* Ag$_9$InSnBi [P3m1], +2% biaxial strain in the (0001) plane: PET-MAD-S 1.6 (machine-learned potential) volume 19.8 Å³ per atom
* CdI2-type HfS$_2$: LDA (remark: without LO-TO splitting) highest zone-center phonon 340 cm⁻¹; vs experiment: highest zone-centre phonon = 338 cm⁻¹ (Raman at room temperature)
* Ga$_3$N$_2$P [P6$_3$mc], at 3 GPa: GGA-PBEsol volume 13.7 Å³ per atom
* SrSn$_2$ [P6/mmm]: PET-MAD-S 1.6 (machine-learned potential) elastic constant C11 53.52 GPa, elastic constant C12 55.39 GPa, elastic constant C13 16.86 GPa, elastic constant C33 42.74 GPa, elastic constant C44 17.26 GPa
* Sn$_7$SiC$_8$ [P3m1], on the lattice of Ge7SiC8: WC calculated band gap 0.00 eV
* Hg$_2$SSe [R-3m]: GGA-PBEsol volume 21.6 Å³ per atom
* GaAlP$_2$ [Pmc2$_1$], +1.12% shear strain between [010] and [001]: PBE+SOC electron effective mass 0.32 electron masses
* theta-TaN [P-6m2], -2.4% biaxial strain in the (0001) plane: GGA-PBEsol (remark: without LO-TO splitting) highest zone-center phonon 582 cm⁻¹
* MnTe [P6$_3$/mmc], +3.6% biaxial strain in the (0001) plane: GGA-PBEsol strain normal to the (0001) plane -2.910 %
* TiCoNi$_2$Al$_2$ [Amm2], -1.6% uniaxial strain along [010]: MACE-MPA-0 (machine-learned potential) energy relative to the unstrained cell 1.575 meV/atom, uniaxial stress, positive in tension -2.366 GPa
* Ti$_3$NiSi$_4$ [Pm], -0.75% uniaxial strain along [001]: GGA-PBE calculated band gap 0.00 eV
* FeCoB$_2$ [Cc]: MACE-MPA-0 (machine-learned potential) formation energy -0.37 eV per atom
* Mg$_2$AsCl [R3m]: PW91 volume 27.3 Å³ per atom
* VReS4, sheet, +3% uniaxial strain along a shortest lattice vector: HSE06 calculated band gap 1.43 eV
* HfTiSSe$_3$ [P3m1]: PBE+D3(BJ) shear modulus (Hill average) 28.06 GPa, Young's modulus (Hill average) 67.63 GPa, elastic constant C11 115.8 GPa, elastic constant C12 22.33 GPa, elastic constant C13 12.31 GPa, elastic constant C33 49.43 GPa
* Si$_4$GeSn$_3$ [P2], -3% biaxial strain in the (001) plane: GGA-PBE volume 25.3 Å³ per atom